According to PBEsol, the (110) CsCl-type rubidium iodide surface in Pm-3m (9.2 Å film) has a calculated min. direct gap of 3.126 eV. In the lab, bulk RbI (rocksalt, Fm-3m) shows a band gap of 6.1 eV.
According to PET-OMat-S (machine-learned potential), ScAl2B5N8 in Cm has an average volume per atom of 8.0 Å3/atom.